Simulation summary

AgIr2Mg3, (110) film, ca. 11 Å thick, in the ordered crystal's own setting, outermost Ag sites occupied by Pd
functional: hybrid DFT (HSE06)
electronic density of states near the Fermi level (within about 0.2 eV): 0.260 states/eV per atom

Pd2In (Pnma), (001) surface, 16.5 Å film
functional: DFT (r2SCAN)
work function: 4.42 eV

NiBi2F8, sheet
functional: HISS
conduction band minimum below the vacuum level: 3.68 eV

B2 CuPd, substitutional Ga impurity at the Cu site, Ga doping level: 12.5%
functional: HSE12s
electronic density of states near the Fermi level (within about 0.4 eV): 0.176 states/eV per atom

Al2Ga5PAs6 (I-4m2, no. 119), neutral P-on-As antisite (site 2 of 3), 28-atom cell, μi = μi(pure element)
functional: DFT (r2SCAN)
ΔEf: -0.09 eV

Ag3Au(110) surface (Cmcm, no. 63), film 9.9 angstroms in thickness
functional: DFT (r2SCAN)
work function: 4.27 eV

imiterite (HgAg2S2), (010) surface plane, film 11.8 angstroms in thickness
functional: r2SCAN+SOC
conduction band minimum below the vacuum level: 4.50 eV

MoTiC (R3m, no. 160), substitutional N impurity at the C site (site 2 of 2), sublattice concentration 1/8
functional: DFT (r2SCAN)
substitution energy: -1.27 eV

silver aluminum disulfide(010) surface (Pna2_1, no. 33), film 3.9 angstroms in thickness
functional: DFT (LDA)
calculated energy gap: 2.68 eV
expt.: bulk AgAlS2 (I-42d): band gap 3.13 eV (single crystal, room-temperature gap)

PtCs3O4 (I4/mmm, no. 139)
functional: DFT (LDA)
electronic density of states near the Fermi level (within about 0.4 eV): 0.943 states/eV per atom

Cu2ZnO4 (R3m), Ga substituting for Zn (6-fold site), 1 in 4
functional: DFT (PBEsol)
electronic density of states near the Fermi level (within about 0.4 eV): 0.774 states/eV per atom

Pt3W (P6_3/mmc, no. 194), substitutional Mo impurity at the W site, sublattice concentration 1/6
functional: DFT (r2SCAN)
substitution energy: -0.16 eV

ZnPS3, neutral P vacancy in a sheet, 30-atom cell
functional: DFT (r2SCAN)
net spin magnetic moment per cell: 1 Bohr magnetons
maximum spin magnetic moment on a single atom: 0.184 Bohr magnetons

SnMnS4 (P2/m, no. 10), sheet, 1L nanosheet
functional: r2SCAN+rVV10
remark: doubtful: it includes the strain energy of another functional's geometry
formation energy per atom: -0.60 eV atom⁻¹

Al7P2As5 (Cm, no. 8), neutral missing Al atom (site 5 of 7), 42 atoms/cell
functional: hybrid DFT (HSE06)
calculated largest eigenvalue gap in the neighborhood of the Fermi level: 1.747 eV
calculated occupied-unoccupied gap: 0.000 eV

SnAuZr6 (Pm-3, no. 200), substitutional In impurity at the Sn site, sublattice concentration 1/4
functional: DFT (PBEsol)
substitution energy: 0.64 eV

L12 Pt3Co, substitutional Nb impurity at the Co site, Nb doping level: 25%
functional: DFT (r2SCAN)
remark: doubtful: the run may have ended in a false, metastable or unconverged electronic or spin state
electronic density of states near the Fermi level (within about 0.4 eV): 0.934 states/eV per atom
electron spin polarization in an energy window around EF: -38.99 %
net spin magnetic moment per cell: 9.579 Bohr magnetons
maximum spin magnetic moment on a single atom: 2.270 Bohr magnetons

LaMgSi2 (I4_1/amd, no. 141), neutral missing Mg atom, 32 atoms/cell
functional: DFT (r2SCAN)
electronic density of states near the Fermi level (within about 0.4 eV): 0.285 states/eV per atom

Sr3Au2 (R-3), In substituting for Au, 1 in 12
functional: r2SCAN+SOC
electronic density of states near the Fermi level (within about 0.4 eV): 0.685 states/eV per atom

Ca2Pd4InSn (P-3m1), neutral Sn vacancy, 32-atom cell
functional: DFT (PBEsol)
electronic density of states near the Fermi level (within about 0.4 eV): 0.461 states/eV per atom

AgYOSe (R-3m, no. 166)
functional: DFT (PBEsol)
bulk modulus B: 100 GPa

ZnFe4Ti (F-43m, no. 216), neutral missing Fe atom, 24 atoms/cell
functional: PBEsol+DMFT
maximum long-time d-shell magnetic moment in the paramagnetic phase: 1.354 Bohr magnetons
highest instantaneous on-site magnetic moment of the d electrons: 2.173 Bohr magnetons

Ta3Cr, (110) film, about 9 Å thick
functional: DFT (PBEsol)
cell length a: 4.452 Å
cell parameter along the b axis: 6.476 Å
average nearest-neighbor distance ⟨dNN⟩: 2.605 Å
out-of-plane distance between the outermost atoms: 6.547 Å

Ag2HgSnS2Se2 (C2)
functional: DFT (LDA)
calculated occupied-unoccupied gap: 0.018 eV